Simulation summary

crystal, space group, case, theory, result, experiment
filled skutterudite CeRu4P12, -, -, B3LYP, computed lowest direct bandgap 0.64 eV, "band gap 0.09 eV (filled skutterudite, resistivity)"
fergusonite samarium niobate, -, -, BLYP, total (electronic + ionic) dielectric constant 16.7, "static permittivity 18.8 (ceramic, microwave frequency (GHz))"
delta-yttrium sulfide, -, r²SCAN-relaxed geometry, TASK, computed lowest direct bandgap 2.60 eV, band gap 2.58 eV (monoclinic)
monoclinic K2EuSiSe5, "P2_1/c, No. 14", using the r2SCAN-rVV10 relaxed structure, PBE0, computed energy band gap 2.63 eV, band gap 2.0 eV (monoclinic)
calcite CaCO3, R-3c, -, r2SCAN+rVV10, formation energy -2.47 eV atom⁻¹, formation enthalpy -1207.6 kJ/mol (298 K)
MgFe2O4, Imma, -, AM05, atomic volume 10.2 Å3/atom, MgFe2O4 (P4122): volume 9.98 Å³/atom (diffraction)
orthorhombic KGaSnSe4, "I222, No. 23", -, r²SCAN, formation energy -0.84 eV atom⁻¹, -
AgBiP2S6, P-1, -, r2SCAN+D3, unit cell dimension a 6.396 Å; length of lattice vector b 7.152 Å; c lattice constant 9.583 Å; angle between the b and c axes 92.28 degrees; β angle 91.16 degrees; γ 94.98 degrees, "a = 6.383, b = 7.144, c = 9.537 Å (single crystal, 298 K, single-crystal X-ray diffraction, on the paper's own axes)"